Calculated properties

orthorhombic TiSi3O8 in Fmm2, no. 42 by MACE-MPA-0 (machine-learned potential) -> atomic volume 19.6 A^3/atom
trigonal CdHgZn2S4 in P3m1, no. 156, under biaxial strain of +1% in the (0001) plane by Stillinger-Weber (force field) -> atomic volume 22.5 A^3/atom
trigonal AuBiSe2 in P3m1, no. 156 by GGA-PBE -> atomic volume 31.7 A^3/atom
alpha-NaAlO2 in R-3m by GGA-PBEsol -> atomic volume 9.5 A^3/atom
monoclinic CdSnGe2O4 in Cm, no. 8 by rev-vdW-DF2 -> atomic volume 14.7 A^3/atom
tetragonal K2MgH4 in I4/mmm, no. 139, under biaxial strain of +1.2% in the (001) plane by GGA-PBEsol -> atomic volume 15.5 A^3/atom [experiment: unstrained K2MgH4 (I4/mmm): volume = 15.82 Å³/atom (diffraction)]
cooperite (platinum(II) sulfide), under biaxial strain of -1% in the (001) plane by optB88-vdW -> atomic volume 19.0 A^3/atom [experiment: unstrained PtS (P42/mmc): volume = 18.36 Å³/atom (diffraction)]
Sc6InN7 in Immm by PET-MAD-S 1.6 (machine-learned potential) -> atomic volume 11.5 A^3/atom
hexagonal Mg3Ir in P63/mmc, no. 194 by PET-OMAD-S (machine-learned potential) -> atomic volume 17.0 A^3/atom [experiment: volume = 18.43 Å³/atom (diffraction)]
tetragonal Bi2RuAlO6 in P4/mmm, no. 123 by r2SCAN meta-GGA -> atomic volume 11.5 A^3/atom
orthorhombic TaVWN3 in Amm2, no. 38, -1.2% uniaxial deformation along [001] by PET-OMat-S (machine-learned potential) -> atomic volume 10.0 A^3/atom
Fe5Co2Pd2Ni in Amm2, +2% uniaxial strain along [100] by EAM (force field) (remark: doubtful: it relaxed to a cell whose proportions differ from the given one's by over 8%) -> atomic volume 12.1 A^3/atom
WRuN in I-4m2 by r2SCAN meta-GGA -> atomic volume 11.8 A^3/atom
tetragonal K2TaNbO6 in P4/mmm, no. 123, P = 4 GPa by GGA-PBEsol -> atomic volume 12.4 A^3/atom
monoclinic Sc2InAl2N5 in C2/m, no. 12 by rev-vdW-DF2 -> atomic volume 10.6 A^3/atom
orthorhombic CrGaF5 in Immm, no. 71, under biaxial strain of +3% in the (010) plane by SevenNet-0 (machine-learned potential) -> atomic volume 14.1 A^3/atom